{"formula": "GeSi₃", "sg": "C2", "case": "-4.5% biaxial strain in (001), no Poisson relaxation", "xc": "MACE-MPA-0 (machine-learned potential)", "remark": "without LO-TO splitting", "top optical phonon [cm⁻¹]": 518, "experiment": "Si0.75Ge0.25 (diamond-type random alloy, Fd-3m): highest zone-centre phonon 502 cm⁻¹ (film, 300 K, Raman scattering)"}
{"formula": "Tl₃AsS₃", "sg": "R3m", "case": "(112̄0) plane strained biaxially by +1%", "xc": "PBEsol", "remark": "without LO-TO splitting", "top optical phonon [cm⁻¹]": 343, "experiment": "unstrained Tl3AsS3 (R3m): highest zone-centre phonon 357 cm⁻¹ (powder, 77 K, infrared absorption)"}
{"formula": "ZnMgNa₂", "sg": "P6₃/mmc", "xc": "PET-MAD-S 1.6 (machine-learned potential)", "remark": "without LO-TO splitting", "top optical phonon [cm⁻¹]": 205}
{"formula": "wurtzite GaAs", "sg": "P6₃mc", "case": "(0001) plane strained biaxially by +0.75%", "xc": "Tersoff (force field)", "remark": "without LO-TO splitting", "top optical phonon [cm⁻¹]": 346, "experiment": "GaAs (P63mc): highest zone-centre phonon 267 cm⁻¹ (nanostructure, Raman scattering at room temperature)"}
{"formula": "LuSbO₄", "sg": "P2₁2₁2", "xc": "PW91", "remark": "doubtful: it relaxed to a cell whose proportions differ from the given one's by over 8%; without LO-TO splitting", "top optical phonon [cm⁻¹]": 646}
{"formula": "La2MoO6", "sg": "P-31m", "xc": "PBEsol", "remark": "without LO-TO splitting", "top optical phonon [cm⁻¹]": 763}
{"formula": "InCuSe₂", "sg": "P4̄m2", "xc": "optB88-vdW", "remark": "without LO-TO splitting", "top optical phonon [cm⁻¹]": 195, "experiment": "InCuSe2 (I-42d): highest zone-centre phonon 212 cm⁻¹ (unpolarised far-infrared reflectivity)"}
{"formula": "InBNP", "sg": "P3m1", "case": "(0001) plane strained biaxially by -1.6%", "xc": "PBEsol", "remark": "without LO-TO splitting", "top optical phonon [cm⁻¹]": 940}